DFT results

Calculations on tetragonal Zn₅In₂S₈ [No. 119] with r2SCAN0 yield a computed VBM–CBM gap of 3.59 eV. Experimentally, Zn5In2S8 (P3m1) has a band gap of 2.88 eV (powder, diffuse reflectance).
Calculations on Na4LiInO4 [C2] with HSE06 yield a Γ-point frequency of the computational cell's topmost phonon branch of 539.1 1/cm and a ΔE_mix vs. C2/m Li₅InO₄ and C2/m Na₅InO₄ of 33.15 meV atom⁻¹.